Formula & Symmetry & Case & Functional & Remark & Result & observed \\
\hline
Ca5Se4Te(001) surface & #87 & t_film = 6.0 Å & DFT-r2SCAN & - & surface energy 0.39 J/m² & - \\
zinc silicate(101) surface & #121 & t_film = 4.0 Å & DFT (LDA) & - & calculated smallest direct gap 2.806 eV & bulk Zn2SiO4 (willemite, R-3): band gap = 5.4 eV \\
CsPbInBrCl5 & P1 & - & SevenNet-l3i5 (machine-learned potential) & - & bulk modulus 8 GPa & - \\
CsCl-type rubidium hydride & - & neutral H-site vacancy, 32-atom simulation cell & DFT-PBEsol & - & net spin moment of the cell 1 μB; largest spin moment on one atom 0.012 μB & - \\
N4Nb3Zr & #187 & F-for-N substitution (next to 6 Nb), site fraction 1/16 & DFT-r2SCAN & - & density of states within about 0.4 eV of the Fermi level 0.311 states/eV per atom & - \\
Zr5C4N & Immm & - & DFT-PBEsol & - & elastic Debye temperature 726.4 K & - \\
AlCa4Cu6InSn8 & #121 & - & SG4 & - & volume 21.6 Å³ per atom & - \\
Br3InZn & #1 & Ag-for-Zn substitution (site 1 of 2), site fraction 1/6 & PET-OMat-S (machine-learned potential) & - & substitution energy 1.59 eV & - \\
Ca2Rh2Sb(010) surface & #15 & t_film = 11.3 Å & DFT-HSE06 & doubtful: it includes the strain energy of another functional's geometry & surface energy 1.14 J/m² & - \\
Ruddlesden-Popper strontium orthotitanate & #139 & - & r2SCAN+SOC & - & calculated band gap 2.43 eV & band gap = 3.5 eV (powder, UV-Vis against BaSO4) \\
tantalum phosphide & #109 & N-for-P substitution, site fraction 1/18 & DFT (LDA) & doubtful: it includes the strain energy of another functional's geometry & substitution energy 0.28 eV & - \\
CoPt3Se6 & #148 & - & vdW-DF-C09 & - & calculated band gap 0.00 eV & - \\
BrHN2Sr4 & #166 & - & DFT-r2SCAN & - & calculated widest gap near the Fermi level 2.272 eV; calculated gap between filled and empty levels 2.272 eV & - \\
Ge3Ni6Pt2Si5 & #6 & neutral Ni-site vacancy (site 4 of 6), 32-atom simulation cell & SG4 & - & density of states within about 0.4 eV of the Fermi level 0.333 states/eV per atom & - \\
Mg3O7Zn4 & #5 & neutral O-site vacancy (site 2 of 4), 28 atoms per supercell, pure elements as reference & DFT-r2SCAN & - & formation energy 4.63 eV & - \\
CoPRh(100) surface & #129 & t_film = 8.7 Å & DFT-r2SCAN & - & surface energy 2.18 J/m² & - \\
Ge2SSnTe2 & #156 & Al-for-Ge substitution (next to 3 S and 3 Te), site fraction 1/8 & LAK & doubtful: it includes the strain energy of another functional's geometry & substitution energy 0.10 eV & - \\
Au4Fe & #139 & - & DFT-HSE06 & - & density of states within about 0.2 eV of the Fermi level 0.266 states/eV per atom; spin polarisation near the Fermi level -16.92 %; largest spin moment on one atom 3.433 μB & - \\
In2SSe2 & C2/m & sheet, 1 layer & rVV10 & - & calculated smallest direct gap 1.332 eV & - \\
Cd3SSeTe & #186 & O-for-S substitution, site fraction 1/6 & B3PW91 & doubtful & calculated widest gap near the Fermi level 0.902 eV & - \\
molybdenum dichloride dioxide & #9 & neutral native Mo interstitial, 30-atom simulation cell & DFT-HSE06 & doubtful: the result may have an error that comes from the set-up or the analysis & largest spin moment on one atom 1.977 μB & - \\
O3SrTc & #74 & neutral O-site vacancy (4-fold site), 30-atom simulation cell & DFT-r2SCAN & - & density of states within about 0.4 eV of the Fermi level 0.535 states/eV per atom & - \\
InNSc2 & #63 & neutral Sc-site vacancy (4-fold site), 32-atom simulation cell & DFT-r2SCAN & - & density of states within about 0.4 eV of the Fermi level 0.491 states/eV per atom & - \\
Al2Ga19Ir6Sc3 & #1 & middle pair & DFT-r2SCAN & doubtful: the cells may differ in a second way, such as a distortion that only some of them made, so their differences needn't come from the stated change & interaction energy of the pair (negative for attraction) -0.299 eV & - \\
AlCCe3 & #166 & Pb-for-Al substitution, site fraction 1/7 & DFT-PBEsol & - & lattice constant a 6.884 Å; lattice constant c 8.428 Å; mean distance from the doped site to its 12 nearest neighbours 3.484 Å; change in volume per atom 0.661 % & - \\
lithium titanium pyrophosphate & #4 & neutral O-site vacancy (site 6 of 7), 44-atom simulation cell & CAM-B3LYP & doubtful & calculated widest gap near the Fermi level 6.696 eV & - \\
BrPoRh & #12 & two-dimensional crystal, number of layers: 1 & optB88-vdW & - & ionization energy 5.20 eV & - \\
Pt4SeS3O16 & Imm2 & - & SevenNet-0 (machine-learned potential) & doubtful: it relaxed to a cell whose proportions differ from the given one's by over 8% & volume 13.3 Å³ per atom & - \\
BeHgTe4Zn2 & #82 & In-for-Zn substitution (site 2 of 2), site fraction 1/10 & DFT-HSE06 & - & calculated widest gap near the Fermi level 1.668 eV; calculated gap between filled and empty levels 0.000 eV & - \\
AuCu5(010) surface & #65 & t_film = 11.0 Å & mBEEF & doubtful: it includes the strain energy of another functional's geometry & surface energy 1.48 J/m² & - \\
Ga3LaZn & - & (100)-oriented film, approximately 9 Å thick, with Al on the outermost Ga sites & DFT-PBEsol & - & work function 4.08 eV & - \\
AuBa2P(11-20) surface & #166 & t_film = 9.3 Å & DFT-r2SCAN & - & ionization energy 3.20 eV & - \\